{"compound": "trigonal HfOSSn", "space_group": "P3m1", "method": "LDA", "density of states within about 0.2 eV of the Fermi energy [states/eV per atom]": 0.663, "mean Fermi speed [10⁵ m/s]": 3.597}
{"compound": "Li2ThN2", "space_group": "P-3", "system": "at 3 GPa", "method": "AM05", "calculated minimum direct energy gap [eV]": 2.317}
{"compound": "GaInSeTe", "system": "atomically thin sheet", "method": "AM05", "electron effective mass m* [m_0]": 0.16}
{"compound": "monoclinic Ir2PtRuSi4", "space_group": "Pm", "method": "MACE-MPA-0 (machine-learned potential)", "remark": "without LO-TO splitting", "highest optical phonon frequency at Γ [cm^-1]": 410}
{"compound": "trigonal titanium(IV) oxide", "space_group": "P3221", "system": "+2.4% biaxial strain parallel to (11-20), zero out-of-plane strain", "method": "PBEsol", "nearest-neighbor distance averaged over all atoms [Å]": 1.828, "minimum first-shell distance around Ti [Å]": 1.825, "largest Ti–ligand distance in the first coordination shell [Å]": 1.831}
{"compound": "rhombohedral Cd2STe", "space_group": "R3m", "method": "PBE", "modulus of rigidity (Hill average) [GPa]": 14.25, "VRH Young's modulus [GPa]": 38.30, "C11 [GPa]": 63.58, "C12 [GPa]": 30.11, "C13 [GPa]": 27.41, "C33 [GPa]": 70.72}
{"compound": "cubic RuSi2", "space_group": "Fm-3m", "method": "optB88-vdW", "atomic volume [Å3/atom]": 15.6}
{"compound": "RuCoSi2", "space_group": "P21", "system": "-4.5% biaxial strain in the (001) plane, other dimensions held", "method": "PBEsol", "density of states within about 0.2 eV of the Fermi energy [states/eV per atom]": 0.679, "strain energy [meV atom⁻¹]": 87.62, "mean in-plane stress (negative in compression) [GPa]": -30.55}
{"compound": "beta-zinc diphosphide", "method": "r2SCAN", "remark": "doubtful", "mh* (harmonic average over directions) [m_0]": 0.397, "measured": "hole mass 4.27 m_e (along a, exciton reflectivity and transmission spectra)"}
{"compound": "wurtzite ZnSe", "space_group": "P63mc", "system": "+1.5% biaxial strain in the (0001) plane", "method": "MS2", "electron effective mass m* [m_0]": 0.12, "measured": "unstrained ZnSe (cubic, F-43m): electron mass 0.17 m_e"}
{"compound": "cubic Be4Se3Te", "space_group": "P-43m", "method": "MACE-MPA-0 (machine-learned potential)", "atomic volume [Å3/atom]": 19.0}
{"compound": "rhombohedral Mn2STe", "space_group": "R-3m", "method": "WC", "mean Fermi speed [10⁵ m/s]": 2.307, "max. atomic spin moment ms [μB]": 3.662}
{"compound": "SnSi5N8", "space_group": "R-3m", "method": "GFN1-xTB (tight binding)", "electron effective mass m* [m_0]": 0.29}
{"compound": "hexagonal AuBiSr", "space_group": "P63/mmc", "system": "biaxial ε∥ = -1%, (10-10) plane", "method": "SevenNet-l3i5 (machine-learned potential)", "atomic volume [Å3/atom]": 30.8, "measured": "unstrained AuBiSr (P63/mmc): volume 28.80 Å³/atom (diffraction)"}
{"compound": "tetragonal HfNbO4", "space_group": "P-4m2", "method": "revPBE", "density of states within about 0.2 eV of the Fermi energy [states/eV per atom]": 0.661}
{"compound": "tetragonal As2KMnRu", "space_group": "I-4m2", "method": "PET-OMat-S (machine-learned potential)", "E_form [eV/atom]": -0.38}